Simulation summary

CN (Pnnm) by r2SCAN meta-GGA => unit cell dimension a 3.933 Å, lattice parameter b 5.292 Å, lattice parameter c 2.363 Å; vs measured: a = 3.935 Å (single crystal, synchrotron single-crystal XRD, on the paper's own axes)
YMnPt6 (P4/mmm), platinum-site zinc (Zn_{Pt}) (next to 4 Mn and 8 Pt), 1 out of 24 by r2SCAN meta-GGA => unit cell dimension a 4.023 Å, lattice parameter c 7.951 Å, average distance from the dopant site to its 12 nearest neighbors 2.765 Å, volume change per atom -0.203 %
W2TiMoSi4 (Pmm2), Nb substituting for W (site 3 of 4), 1 in 8 by r2SCAN meta-GGA => unit cell dimension a 3.145 Å, lattice parameter b 7.478 Å, lattice parameter c 10.08 Å, average distance from the dopant site to its 6 nearest neighbors 2.621 Å, volume change per atom 0.248 %
Mo6PtNi (P4/mmm), molybdenum-site rhenium (Re_{Mo}) (next to 8 Mo and 4 Ni), 1 out of 24 by r2SCAN meta-GGA => unit cell dimension a 3.910 Å, lattice parameter c 7.747 Å, average distance from the dopant site to its 12 nearest neighbors 2.703 Å, volume change per atom -0.197 %
hexagonal Mn3Sn (P63/mmc) by r2SCAN meta-GGA => unit cell dimension a 5.765 Å, lattice parameter c 4.602 Å; vs measured: a = 5.674, c = 4.537 Å (Ni3Sn (D0_19) type, Sn-saturated at 475-635 C, X-ray diffraction)
Li2SnGeS4 (Cm), germanium-site gallium (Ga_{Ge}), 1 out of 4 by r2SCAN meta-GGA => unit cell dimension a 8.449 Å, lattice parameter b 9.092 Å, lattice parameter c 5.992 Å, average distance from the dopant site to its 4 nearest neighbors 2.276 Å, volume change per atom 0.186 %
V3CrMn (C2/c), manganese-site rhenium (Re_{Mn}), 1 out of 6 by r2SCAN meta-GGA => unit cell dimension a 4.114 Å, lattice parameter b 14.60 Å, lattice parameter c 4.093 Å, average distance from the dopant site to its 8 nearest neighbors 2.540 Å, volume change per atom 1.377 %
TaMn2Si (Fm-3m), Ga substituting for Si, 1 in 8 by DFT (PBEsol) => unit cell dimension a 5.821 Å, average distance from the dopant site to its 8 nearest neighbors 2.556 Å, volume change per atom 0.667 %
AlB2-type manganese diboride, boron-site sulfur (S_{B}), 1 out of 16 by r2SCAN meta-GGA => unit cell dimension a 3.044 Å, lattice parameter c 3.248 Å, average distance from the dopant site to its 3 nearest neighbors 1.891 Å, volume change per atom 10.25 %
Ag3Cu2Al3 (R3m), aluminum-site mercury (Hg_{Al}) (next to 9 Al and 3 Cu), 1 out of 12 by r2SCAN meta-GGA => unit cell dimension a 2.866 Å, average distance from the dopant site to its 12 nearest neighbors 2.820 Å, volume change per atom 1.422 %
SnGe4 (C2/m), tin-site aluminum (Al_{Sn}), 1 out of 6 by r2SCAN meta-GGA => unit cell dimension a 7.086 Å, lattice parameter b 4.091 Å, lattice parameter c 17.25 Å, average distance from the dopant site to its 4 nearest neighbors 2.563 Å, volume change per atom -1.980 %
AgCu4Sn (F-43m), tin-site aluminum (Al_{Sn}), 1 out of 4 by r2SCAN meta-GGA => unit cell dimension a 6.943 Å, average distance from the dopant site to its 16 nearest neighbors 2.868 Å, volume change per atom -1.451 %